Simulation summary

1. Na<sub>2</sub>Pb<sub>2</sub>O<sub>3</sub> (I2<sub>1</sub>3, #199): r²SCAN crystallographic density D<sub>x</sub> 6.97 g/cm3, E<sub>coh</sub> 3.69 eV per atom
2. half-Heusler ScPtSb: PET-OMAD (∂P/∂T)_V at 300 K (MLIP) 3.16 MPa/K
3. LuMg<sub>2</sub>Ni (Fm-3m, #225): PBEsol V/N 18.4 Å³/atom
4. ThIn<sub>3</sub> (I4/mmm, #139): r²SCAN computed band-gap energy 0.00 eV
5. Ba2PtGa (Amm2): PBE magnetic moment per atom 0.00 μB/atom
6. Ti2ZnB2 (Cmmm): r²SCAN V/N 11.1 Å³/atom
7. Li<sub>2</sub>CaTiO<sub>4</sub> (I-42m, #121): r²SCAN electronic contribution to the dielectric constant from r2SCAN 3.52
8. TiOF<sub>2</sub> (I4cm, #108): HSE06 computed min. direct gap 4.99 eV
9. NaCl-type RbH: G0W0@r²SCAN, before the exciton computed G₀W₀ quasiparticle gap (excitonic effects neglected) 5.54 eV
10. L1₀-ordered AgAu: anisotropic Eliashberg theory in PBEsol anisotropic Eliashberg T<sub>c</sub> 0.0 K
11. BeGeN<sub>2</sub> (P-4m2, #115): HSE06 computed min. direct gap 4.34 eV, crystallographic density D<sub>x</sub> 4.98 g/cm3, E<sub>hull</sub> (compound itself excluded from the hull) 8 meV atom⁻¹ [observed: BeGeN2 (Pmc21): band gap 4.9 eV (powder, diffuse reflectance)]
12. KZnSb (Pnma): HSE06+D3 computed band-gap energy 0.96 eV
13. LaMgNiAgIn2 (Cmcm): r²SCAN crystallographic density D<sub>x</sub> 6.98 g/cm3, E<sub>hull</sub> (compound itself excluded from the hull) 117 meV atom⁻¹, E<sub>coh</sub> 3.30 eV per atom, total DOS at the Fermi energy 0.67 per eV per atom
14. NaNbO3 (R3c): a switching path (energies and Berry phases in r²SCAN+rVV10) ideal polarisation reversal field 3.6 MV/cm
15. BaPt<sub>2</sub>Ge<sub>2</sub> (P4/nmm, #129): r²SCAN+rVV10, from the optical spectrum intraband plasma frequency 4.51 eV
16. AgBi<sub>5</sub>Te<sub>8</sub> (C2/m, #12), temperature: 300: Boltzmann equation in PET-OMAD, on a structure that the potential relaxed and DFT didn't average phonon thermal conductivity at 300 K from Boltzmann transport with an ML potential 0.43 W m-1 K-1, lattice thermal conductivity along the most conductive direction at 300 K from the Boltzmann transport equation with a machine-learned potential 0.63 W m-1 K-1, lattice contribution to the thermal conductivity at 300 K, minimized over direction (Boltzmann equation, ML interatomic potential) 0.26 W m-1 K-1, MLIP-based Boltzmann-transport lattice thermal conductivity anisotropy (highest/lowest direction) at 300 K 2.42, directionally averaged lattice thermal conductivity κ<sub>L</sub> of the isotopically pure crystal at 300 K from the phonon BTE with an ML potential 0.43 W m-1 K-1, average phonon broadening relative to mode frequency at 300 K from the BTE with a machine-learning force field 7.8 %